Q: What does BEEF-vdW give for Li6SbAs (P-6m2) (1 + 1 superlattice)?
A: The hole mass (harmonic mean over directions) is 0.421 m_e.

Q: What does vdW-DF2 give for Zr5Si (R32) (on the lattice of Ti5Si)?
A: The density of states within about 0.2 eV of the Fermi level is 0.902 states/eV per atom.

Q: What does LC-ωPBE+SOC give for PtCl3I (C2/m) (+2.4% biaxial strain in the (001) plane)?
A: The calculated band gap is 5.82 eV.

Q: What does SCAN+rVV10 give for In2Al2SbAs3 (Cm)?
A: The formation energy is -0.35 eV/atom.

Task: estimate the MS-B86bl result for HgZnSe2 (R3m).
Answer: volume 26.5 Å³/atom

Q: What does hybrid DFT (HSE06) give for Hf3ZrSe8 (P-3m1) (at 1 GPa)?
A: The calculated band gap is 0.90 eV.

Q: What does DFT (r2SCAN) give for Sr4YSc7O16 (Pm)?
A: The calculated smallest direct gap is 4.035 eV.

Task: estimate the PET-MAD-S 1.6 (machine-learned potential) result for PtAuAgZn (P4mm).
Answer: shear modulus (Hill average) 37.72 GPa, Young's modulus (Hill average) 102.8 GPa, elastic constant C11 183.3 GPa, elastic constant C12 88.09 GPa, elastic constant C13 108.5 GPa and elastic constant C33 145.9 GPa

Q: What does DFT (r2SCAN) give for AgCd2AlTe4 (I-42m) (at 4.5 GPa)?
A: The lowest optical phonon at the zone centre (negative if imaginary) is 17.78 cm⁻¹, the mean electronic relative permittivity is 7.516 and the long-wavelength refractive index (mean over directions) is 2.742.

Task: estimate the DFT (PBEsol) result for SrZrPd2 (P4/mmm) (-0.5% biaxial strain in the (001) plane).
Answer: density of states within about 0.2 eV of the Fermi level 0.658 states/eV per atom, mean Fermi velocity 4.045 10⁵ m/s, energy relative to the unstrained cell 0.530 meV/atom and mean in-plane stress, positive in tension -0.724 GPa

Q: What does B3LYP+SOC give for Na2CdI4 (I-42m)?
A: The lowest optical phonon at the zone centre (negative if imaginary) is 22.12 cm⁻¹.

Q: What does HSEsol give for V2N (Pnnm)?
A: The calculated band gap is 0.00 eV.

Task: estimate the DFT (r2SCAN) result for AgAlO2 (P63/mmc) (+3.38% shear strain between [11-20] and [0001]) (remark: without LO-TO splitting).
Answer: highest zone-center phonon frequency 806 cm-1
As measured, unstrained AgAlO2 (3-layer polytype, R-3m) has a highest zone-centre phonon of 711 cm⁻¹ (powder, Raman).

Task: estimate the rVV10 result for Mo2SeTe3 (Pm).
Answer: density of states within about 0.2 eV of the Fermi level 0.335 states/eV per atom, shear modulus (Hill average) 19.89 GPa, Young's modulus (Hill average) 51.24 GPa and Poisson's ratio (Hill average) 0.288

Task: estimate the DFT (PBEsol) result for NbW3 (Immm) (at 4 GPa).
Answer: density of states within about 0.2 eV of the Fermi level 0.389 states/eV per atom and mean Fermi velocity 7.936 10⁵ m/s

Task: estimate the DFT (PBEsol) result for GaAlNP (P3m1) (-1.5% uniaxial strain along [11-20]) (remark: without LO-TO splitting).
Answer: highest zone-center phonon frequency 703 cm-1